Calculated properties

Pt2Pd2SiGe (space group #129), m/n superlattice, m = 2, n = 2 by DFT-LDA -> density of states within about 0.4 eV of the Fermi level 0.213 states/eV per atom
Cu3FeSe4 (space group #215) by DFT-LDA -> volume 19 Å³ per atom
RbKAgP (space group Ama2) by DFT (PBEsol) -> volume 29 Å³ per atom
Ta6AlGa (space group Amm2), 1 + 1 superlattice by optB86b-vdW -> volume 17 Å³ per atom
Ta2Nb2C3 (space group #166), m/n superlattice, m = 2, n = 2 by HSE06 hybrid DFT -> calculated band gap 0.0 eV
SrMg2Sn2 (space group #139) by PET-OMat-S (machine-learned potential) -> formation energy -0.4 eV per atom
cubic Laves phase ZrV2 by r2SCAN meta-GGA -> volume 16 Å³ per atom; vs experimental value: volume = 17.23 Å³/atom (diffraction)
NbMoWAl (space group #123), m/n superlattice, m = 1, n = 1 by HSE06 hybrid DFT -> density of states within about 0.4 eV of the Fermi level 0.614 states/eV per atom, shear modulus (Hill average) 74.48 GPa, Young's modulus (Hill average) 200.7 GPa, elastic constant C11 329.4 GPa, elastic constant C12 150.0 GPa, elastic constant C13 197.9 GPa
Zn2TaN3 (space group Cmc21) by DD-PBE0 -> calculated band gap 3.4 eV; vs experimental value: Zn2TaN3 (alloy, P63mc): band gap = 2.4 eV (film, UV-Vis absorption)
rock salt GaTe by r2SCAN+D3(BJ) -> density of states within about 0.4 eV of the Fermi level 0.383 states/eV per atom
CoRhPt4 (space group #65), m/n superlattice, m = 1, n = 1 by PET-OMat-S (machine-learned potential) -> shear modulus (Hill average) 86.30 GPa, Young's modulus (Hill average) 227.9 GPa, Poisson's ratio (Hill average) 0.320, longitudinal speed of sound in a polycrystal 4.287 km/s, transverse speed of sound in a polycrystal 2.205 km/s, elastic Debye temperature 300.2 K
Ba2Sr2AgAuO4F2 (space group #12), m/n superlattice, m = 4, n = 4 by DFT (PBEsol) -> elastic Debye temperature 166.4 K